DFT results

Experiment gives Rb4Au7Sn2 (R-3m) a volume of 29.88 Å³/atom (diffraction). We ran GGA-PBE on Rb₄Au₇Sn₂ intermetallic (R3̄m, rhombohedral) and found that its volume is 31.7 Å³/atom.
We ran GGA-PBE on Sc₃Hf₃FeGa₂ intermetallic (P6̄2m, hexagonal) and found that its volume is 19.9 Å³/atom.
We ran r²SCAN on the ruthenium iridium boride Ru₄Ir₃B₃ (P6₃mc, hexagonal) and found that its volume is 11.7 Å³/atom.
When the chromium molybdenum oxide CrMo₂O₆ (P4₂/mnm, tetragonal) is calculated with GGA-PBE, the volume is 10.7 Å³/atom.
Experiment gives Li2B2S5 (Cmcm) a volume of 19.45 Å³/atom (diffraction). When Li2B2S5 (Cmcm) is calculated with r²SCAN, the volume is 19.8 Å³/atom.
When CrSbO₄ (Cmmm, orthorhombic) is calculated with r²SCAN, the volume is 10.8 Å³/atom.
When ZrIBr₂ (C2/m, monoclinic) is calculated with HSEsol, the volume is 33.4 Å³/atom.
When the lithium tantalum niobium oxide Li₂TaNbO₄ (I4̄m2, tetragonal) is calculated with r²SCAN, the volume is 9.2 Å³/atom.
When the potassium lanthanum fluoride KLaF₄ (I4₁/amd, tetragonal) is calculated with r2SCANh, the volume is 16.9 Å³/atom.
As measured, Sr2FeTaO6 (P21/c) has a volume of 12.57 Å³/atom (diffraction). When the strontium iron tantalum oxide Sr₂FeTaO₆ (I4/m, tetragonal) is calculated with r2SCAN+U, the volume is 12.5 Å³/atom.
When CuFeO(AsO₄) (Pnma, orthorhombic) is calculated with r²SCAN, the volume is 11.8 Å³/atom.
We ran r²SCAN on the titanium nickel telluride TiNi₄Te (F4̄3m, cubic) and found that its volume is 13.0 Å³/atom.
We ran r²SCAN on K₂Fe₂GeAs₄ (P4₂/mcm, tetragonal) and found that its volume is 24.8 Å³/atom.
When Be₁₁SiB₂C₄ (P3m1, trigonal) is calculated with r2SCAN+rVV10, the volume is 7.3 Å³/atom.
Experimentally, CrCl2 (Pnnm) has a volume of 22.88 Å³/atom (diffraction). When CrCl2 (Immm) is calculated with r2SCAN+rVV10, the volume is 24.2 Å³/atom.
When NiTeSe (P3m1, trigonal) is calculated with r2SCAN+rVV10, the volume is 20.1 Å³/atom.